DFT results

RPBE run on wurtzite gallium arsenide in P63mc finished: atomic volume = 25 Å³/atom [observed: GaAs (F-43m): volume 22.59 Å³/atom (diffraction)]
r2SCAN+D3(BJ)-ATM run on MgZnO2 in C2/m, at 5 GPa finished: atomic volume = 9 Å³/atom
r2SCAN meta-GGA run on Ge2SiC in Pmm2, under uniaxial strain of +2% in the [010] direction finished: atomic volume = 16 Å³/atom
Stillinger-Weber (force field) run on CdZn3Se2Te2 in Pm, at 1.5 GPa finished: atomic volume = 26 Å³/atom
rev-vdW-DF2 run on GeSi3C3Sn in P3m1, at a pressure of 4.5 GPa finished: atomic volume = 14 Å³/atom
DFT-LDA run on Ag2In2IClBr2 in P4mm finished: atomic volume = 31 Å³/atom
SevenNet-0 (machine-learned potential) run on Ir5Ni3Ge4 in Pmm2, at a pressure of 2 GPa (remark: doubtful: it relaxed to a cell whose proportions differ from the given one's by over 8%) finished: atomic volume = 14 Å³/atom
DFT-LDA run on orthorhombic NiGe in Pnma, +2% uniaxial strain along [010] finished: atomic volume = 13 Å³/atom [observed: unstrained NiGe (Pnma): volume 13.40 Å³/atom (diffraction)]
DFT (PBE) run on stannite-type copper manganese tin sulfide finished: atomic volume = 21 Å³/atom
DFT (PBEsol) run on indium arsenide finished: atomic volume = 28 Å³/atom [observed: volume 27.79 Å³/atom (diffraction)]
PET-MAD-S 1.6 (machine-learned potential) run on MgHgS2 in R3m, (0001) biaxial strain, ε = -3% finished: atomic volume = 24 Å³/atom
DFT (PBEsol) run on Sc3AlN4 in Pmmm finished: atomic volume = 11 Å³/atom
DFT (PBEsol) run on HfZr2TiO8 in I-42m, under uniaxial strain of +1.5% in the [110] direction finished: atomic volume = 11 Å³/atom
PET-OMAD-S (machine-learned potential) run on NbW in Cmmm finished: atomic volume = 17 Å³/atom
r2SCAN meta-GGA run on NaCu7O4 in C2/m finished: atomic volume = 14 Å³/atom
PET-OMAD-S (machine-learned potential) run on orthorhombic palladium monogermanide, under uniaxial strain of -0.75% in the [001] direction finished: atomic volume = 16 Å³/atom [observed: unstrained PdGe (Pnma): volume 15.75 Å³/atom (diffraction)]
MACE-MPA-0 (machine-learned potential) run on tetragonal WO3 in P4/ncc, +2.4% biaxial strain in the (001) plane (remark: doubtful) finished: atomic volume = 15 Å³/atom [observed: unstrained WO3 (P4/ncc): volume 13.74 Å³/atom (diffraction)]
revPBE run on rock-salt NaCl in Fm-3m, at 4 GPa finished: atomic volume = 21 Å³/atom [observed: NaCl (Fm-3m) at ambient pressure: volume 21.99 Å³/atom (293 K, diffraction)]
SevenNet-l3i5+D3(BJ) (machine-learned potential) run on trigonal Te in P3221, +2.4% uniaxial strain along [0001] (remark: doubtful: it relaxed to a cell whose proportions differ from the given one's by over 8%) finished: atomic volume = 31 Å³/atom [observed: unstrained Te (P3121): volume 33.99 Å³/atom (diffraction)]
DFT (PBE) run on Ni2GeSi in Pmc21, (100) biaxial strain, ε = -0.5% finished: atomic volume = 13 Å³/atom
PET-OMat-S (machine-learned potential) run on ScCu2 in I41/amd finished: atomic volume = 15 Å³/atom
SevenNet-l3i5 (machine-learned potential) run on La2MoN2O2 in P-6m2, at a pressure of 10 GPa finished: atomic volume = 15 Å³/atom
PET-OMat-S+D3(BJ) (machine-learned potential) run on hexagonal La2O3 in P-3m1, -3% biaxial strain in the (0001) plane finished: atomic volume = 16 Å³/atom [observed: unstrained La2O3 (Ia-3): volume 18.62 Å³/atom (diffraction)]
DFT (PBEsol) run on RuIrCo in P3m1, (0001) biaxial strain, ε = -1.5% finished: atomic volume = 12 Å³/atom